Simulation summary

Rb2SnF6 (rubidium hexafluorostannate(IV)) (P-3), sheared by +1.8% between the [0001] and [1-100] axes; LDA; calculated band gap E_g: 4.9 eV
willemite-II trisilicon tetranitride, uniaxially strained by +2.4% along [001], zero transverse strain; GFN1-xTB (tight binding); strain energy: 5.758 meV/atom; uniaxial stress σ (positive in tension): 7.316 GPa
LaO8P3 (Cm); MACE-MPA-0 (machine-learned potential); volume per atom: 13 A^3/atom
AuFeNi2 (R-3m); GGA-PBEsol; ħω_p,c: 5.240 eV; bulk resistivity × MFP, directional mean: 6.926 10⁻¹⁶ Ω m²; resistivity–mean free path product in the basal plane: 5.734 10⁻¹⁶ Ω m²; ρ_0 × λ (∥ c): 11.85 10⁻¹⁶ Ω m²
MnPtNi6 (P4/mmm); SevenNet-l3i5 (machine-learned potential); compression modulus: 190 GPa
AlCo3O6V (Cm); r²SCAN; net magnetization: 0.0 μ_B/atom
bcc elemental antimony; GGA-PBE; compression modulus: 60 GPa [measured: Sb (R-3m): bulk modulus 38.3 GPa (298 K)]
Ta2C (ditantalum carbide) (Fd-3m); GGA-PBEsol; E_f: -0.5 eV atom⁻¹ [measured: Ta2C (P-3m1): formation enthalpy -200.4 kJ/mol (powder, 298 K, torsion-effusion CO equilibrium pressures at 1740-1900 K)]